{"formula": "RuBi3", "sg": "Pnma", "xc": "r2SCAN+rVV10", "calculated band-gap energy [eV]": 0.00, "measured": "RuBi3 (phase not stated): band gap 0 eV (a metal, no gap)"}
{"formula": "Sr2O(O3)", "sg": "Cm", "xc": "DFT (r2SCAN)", "calculated band-gap energy [eV]": 3.19}
{"formula": "Ba2V2Se5", "sg": "C2/m", "xc": "DFT (r2SCAN)", "calculated band-gap energy [eV]": 0.47}
{"formula": "IrBiO₃", "sg": "P3m1, No. 156", "case": "non-spin-polarized", "xc": "r2SCAN+rVV10", "calculated band-gap energy [eV]": 0.00}
{"formula": "TaScLuLiO₆", "sg": "Pm, No. 6", "xc": "an optimally tuned hybrid with spin-orbit coupling", "calculated band-gap energy [eV]": 6.47}
{"formula": "Ru₂ZrO₅", "sg": "C2/m, No. 12", "xc": "DFT (r2SCAN)", "calculated band-gap energy [eV]": 0.09}
{"formula": "Cm₂Zr₂O₇", "sg": "Fd-3m, No. 227", "xc": "DFT (r2SCAN)", "calculated band-gap energy [eV]": 2.81}
{"formula": "Zr₄YO₃N₃I₄", "sg": "Pmm2, No. 25", "xc": "hybrid DFT (HSE06)", "calculated band-gap energy [eV]": 1.77}
{"formula": "RuNa₂O₄", "sg": "Fddd, No. 70", "xc": "hybrid DFT (HSE06)", "calculated band-gap energy [eV]": 2.38}
{"formula": "Co₅Zr", "sg": "F-43m, No. 216", "xc": "DFT (PBEsol)", "calculated band-gap energy [eV]": 0.00}
{"formula": "Sc₂S₅", "sg": "Immm, No. 71", "xc": "r2SCAN+rVV10", "calculated band-gap energy [eV]": 0.96}
{"formula": "SrPtSe2", "sg": "P21/c", "xc": "DFT (r2SCAN)", "calculated band-gap energy [eV]": 0.42}
{"formula": "CaGe₂O₅", "sg": "Pbam, No. 55", "xc": "DD-r2SCANH with spin-orbit coupling", "calculated band-gap energy [eV]": 6.21}
{"formula": "1T-hafnium ditelluride", "sg": "P-3m1, No. 164", "xc": "r2SCAN+D4", "calculated band-gap energy [eV]": 0.00}
{"formula": "barium oxide (BaO)", "sg": "F-43m, No. 216", "xc": "an optimally tuned hybrid with spin-orbit coupling", "calculated band-gap energy [eV]": 4.27, "measured": "BaO (cubic, Fm-3m): band gap 3.8 eV (300 K)"}
{"formula": "NiBF₆", "sg": "P-1, No. 2", "xc": "r2SCAN+U", "calculated band-gap energy [eV]": 0.73}
{"formula": "CdSrCs₂I₆", "sg": "P-3m1, No. 164", "xc": "hybrid DFT (HSE06)", "calculated band-gap energy [eV]": 3.25}
{"formula": "BiCs₄B₃N₆", "sg": "Im-3m, No. 229", "xc": "hybrid DFT (HSE06)", "calculated band-gap energy [eV]": 0.00}
{"formula": "CoTa₂B₂", "sg": "Immm, No. 71", "xc": "DFT (r2SCAN)", "calculated band-gap energy [eV]": 0.00}
{"formula": "ordered Sc₀.₅Ga₀.₅N", "sg": "Pmc2₁, No. 26", "xc": "DFT (r2SCAN)", "calculated band-gap energy [eV]": 2.89}
{"formula": "CBi2", "sg": "P-3m1", "xc": "HSE06+D3", "calculated band-gap energy [eV]": 0.00}
{"formula": "AlScZnMgS₅", "sg": "P2₁/m, No. 11", "xc": "hybrid DFT (HSE06)", "calculated band-gap energy [eV]": 2.56}
{"formula": "Sn₂Al₂CuP₅", "sg": "I4/mmm, No. 139", "xc": "r2SCAN+rVV10", "calculated band-gap energy [eV]": 0.00}
{"formula": "Pd₈CoZrSc₂", "sg": "P4/mmm, No. 123", "xc": "DFT (r2SCAN)", "calculated band-gap energy [eV]": 0.00}
{"formula": "NbMg₂N₃", "sg": "Amm2, No. 38", "xc": "DD-r2SCANH with spin-orbit coupling", "calculated band-gap energy [eV]": 3.44}
{"formula": "WMo2N", "sg": "R-3m", "xc": "DFT (r2SCAN)", "calculated band-gap energy [eV]": 0.00}
{"formula": "monoclinic silver(II) oxide", "xc": "hybrid DFT (HSE06)", "calculated band-gap energy [eV]": 1.07, "measured": "band gap 1.1 eV (upper end of a quoted experimental range)"}
{"formula": "TeSO", "sg": "P-1, No. 2", "xc": "r2SCAN+rVV10", "calculated band-gap energy [eV]": 0.45}
{"formula": "NdPd3H4", "sg": "P-4n2", "xc": "r2SCAN+rVV10", "remark": "4f levels left out", "calculated band-gap energy [eV]": 0.00}
{"formula": "silver selenite (Ag₂SeO₃)", "sg": "P-3, No. 147", "xc": "r2SCAN+rVV10", "calculated band-gap energy [eV]": 2.11, "measured": "Ag2SeO3 (P21/c): band gap 3.72 eV (powder, diffuse reflectance)"}
{"formula": "TiBa₄As₄", "sg": "P-43n, No. 218", "xc": "HSEsol", "calculated band-gap energy [eV]": 1.54}
{"formula": "ZrInAgTe₄", "sg": "P1, No. 1", "xc": "r2SCAN+rVV10", "calculated band-gap energy [eV]": 0.00}